Calculated properties

Formula, Space group, Case, Method, Mean atomic volume [Å3/atom], experiment
rhombohedral TiMnO3, R3c, -1.6% (0001) biaxial strain, PBEsol, 10.3, unstrained TiMnO3 (R-3): volume 10.89 Å³/atom (diffraction)